Calculated properties

Sr2PbNbO6 (P4/mmm) was studied in LAK, where its electronic density of states near the Fermi level (within about 0.2 eV) equals 0.085 states/eV per atom.
Ga4NiPdLa2 (Amm2, orthorhombic) (uniaxial [010] strain of +1%) was studied in DFT-LDA, where its electronic density of states near the Fermi level (within about 0.2 eV) equals 0.679 states/eV per atom.
Al2Cd3Pt3 (Pmm2, orthorhombic) was studied in DFT (PBEsol), where its electronic density of states near the Fermi level (within about 0.2 eV) equals 0.316 states/eV per atom.
Co3Ag (P-6m2) was studied in DFT-LDA, where its electronic density of states near the Fermi level (within about 0.2 eV) equals 0.969 states/eV per atom, its mean Fermi speed equals 2.857 10⁵ m/s, its spin polarisation in the vicinity of the Fermi level equals -61.31 % and its largest atomic spin magnetic moment equals 1.527 Bohr magnetons.
NiPtFe2 (Pmmm, orthorhombic) was studied in DFT (PBEsol), where its electronic density of states near the Fermi level (within about 0.2 eV) equals 0.630 states/eV per atom, its mean Fermi speed equals 4.047 10⁵ m/s, its spin polarisation in the vicinity of the Fermi level equals -42.17 % and its largest atomic spin magnetic moment equals 2.689 Bohr magnetons.
Within DFT-LDA, Ti (Im-3m, cubic) is found to have an electronic density of states near the Fermi level (within about 0.2 eV) of 2.292 states/eV per atom and a mean Fermi speed of 2.989 10⁵ m/s.
Sn8CuAu (C222, orthorhombic) (uniaxial [010] strain of +1%) was studied in DFT (PBE), where its electronic density of states near the Fermi level (within about 0.2 eV) equals 0.459 states/eV per atom.
Within DFT (PBEsol), TiZrHf2Si4 (Pm, monoclinic) (+0.75% (100) biaxial strain) is found to have an electronic density of states near the Fermi level (within about 0.2 eV) of 0.260 states/eV per atom, an energy difference ΔE with respect to the unstrained lattice of 1.769 meV atom⁻¹ and a ⟨σ_∥⟩ (tension positive) of 2.385 GPa.
collapsed tetragonal Fe2CaAs2 (I4/mmm, tetragonal) was studied in DFT (PBEsol), where its electronic density of states near the Fermi level (within about 0.2 eV) equals 0.490 states/eV per atom.
Within PBEsol+SOC, α-MoSi2 is found to have an electronic density of states near the Fermi level (within about 0.2 eV) of 0.088 states/eV per atom.
Sn2WZrS4 (P-6m2, hexagonal) (+2.25% (0001) biaxial strain) was studied in DFT-LDA, where its electronic density of states near the Fermi level (within about 0.2 eV) equals 0.368 states/eV per atom.
Within DFT (PBE), Ag (Fm-3m, cubic) is found to have an electronic density of states near the Fermi level (within about 0.2 eV) of 0.275 states/eV per atom, a mean Fermi speed of 13.93 10⁵ m/s, a modulus of rigidity (Hill average) of 27.25 GPa, an E_Hill of 74.37 GPa, a C11 of 111.0 GPa and a C12 of 81.71 GPa. As measured, it has a shear modulus of 30.3 GPa (293 K, isotropic aggregate), a Young's modulus of 82.5 GPa (293 K, isotropic value from measured elastic constants), a C11 of 124 GPa (fcc, 298 K) and a C12 of 93.4 GPa (single crystal, 293 K).
Within PBEsol+SOC, CdMg3 (Pm-3m, cubic) (uniaxial [001] strain of +2.4%) is found to have an electronic density of states near the Fermi level (within about 0.2 eV) of 0.417 states/eV per atom and a mean Fermi speed of 10.25 10⁵ m/s.
Cr3Si (Pm-3n) was studied in DFT (PBE), where its electronic density of states near the Fermi level (within about 0.2 eV) equals 0.712 states/eV per atom.
Within DFT-LDA, 2H-Au (+1.6% (11-20) biaxial strain) is found to have an electronic density of states near the Fermi level (within about 0.2 eV) of 0.309 states/eV per atom and a mean Fermi speed of 12.64 10⁵ m/s.
YLa (P-6m2, hexagonal) (+1.2% (0001) biaxial strain) was studied in DFT (PBEsol), where its electronic density of states near the Fermi level (within about 0.2 eV) equals 1.874 states/eV per atom, its mean Fermi speed equals 2.738 10⁵ m/s, its energy difference ΔE with respect to the unstrained lattice equals 1.892 meV atom⁻¹ and its ⟨σ_∥⟩ (tension positive) equals 0.739 GPa.